Bi$_{6}$AuPt (space group R-3) by r²SCAN+rVV10 -> electronic density of states at the Fermi level N(E$_{F}$) 0.44 per eV per atom
C$_{6}$H$_{15}$N$_{3}$O$_{7}$ (space group C2/c) by r²SCAN+rVV10 -> atomic volume 8.0 Å³/atom [experimental value: volume 8.52 Å³/atom (293 K, diffraction)]
RuFe$_{3}$ (space group Pmmn) by DFT-r2SCAN -> electric field gradient V$_{zz}$ at Ru -2.40 ×10²¹ V/m², asymmetry parameter η of the Ru EFG tensor 0.47, Ru quadrupolar coupling magnitude 26.7 MHz, highest Ru NQR frequency 7.70 MHz
Cu$_{2}$BiKCl$_{6}$ (space group R-3) by r²SCAN shifted to the HSE06 gap+SOC -> calculated absorption edge offset above E$_{g}$ 0.07 eV, direct optical absorption onset E$_{onset}$ at 10 μm⁻¹ 2.79 eV, α$_{dir}$(589 nm) 0.00 per μm, photovoltaic efficiency limit of a 0.5 μm film from direct optical transitions 8.2 %
NiGdBC (space group P4/nmm) by DFT-r2SCAN -> volume-normalized absorption cross section of a small nanosphere in water (400–700 nm) 17 μm²/μm³, volume-normalized absorption cross section of a small nanosphere in water (700–1350 nm) 6.2 μm²/μm³
SnInZnSc (space group Pmmm) by DFT-r2SCAN -> ħω_p 6.08 eV, rms Fermi velocity ⟨v_F²⟩^(1/2) 7.75 ×10⁵ m/s, ρλ 11.4 ×10⁻¹⁶ Ω m², minimum plasma energy ħω_p 5.89 eV, ħω_p (max) 6.20 eV, ρ$_{0λ}$ along the best axis 10.9 ×10⁻¹⁶ Ω m²
C12H6Br4O4S (space group C2/c) by r²SCAN+rVV10 -> splitting of the top two valence bands 0.03 eV
C$_{10}$H$_{8}$O$_{4}$ (space group P-1) by DFT-HSE06 -> calculated VBM–CBM gap 2.73 eV
Ni2CuAuN (space group P4/mmm) by DFT-r2SCAN -> formation energy from the elements -0.02 eV atom⁻¹
Pt$_{4}$Pd$_{3}$Nb (space group I4/mmm) by DFT-r2SCAN -> modulus of rigidity 85.4 GPa, tensile modulus 228 GPa, Poisson ratio (ν) 0.34, density ρ 16.1 g/cm^3, B 231 GPa, universal elastic anisotropy index 0.38
SrSbSe$_{2}$F (space group P4/nmm) by r²SCAN+rVV10 -> Sb 5s orbital occupancy per atom 1.9, occupied Sb 5s band centre relative to E$_{F}$ -9.04 eV, Sb 5p orbital occupancy per atom 2.2, occupied Sb 5p band centre relative to E$_{F}$ -3.81 eV, Se 4p orbital occupancy per atom 4.7, occupied Se 4p band centre relative to E$_{F}$ -2.58 eV
Pt$_{2}$Mg (space group C2/m) by DFT-r2SCAN -> worst-axis ρ$_{0λ}$ 17.3 ×10⁻¹⁶ Ω m²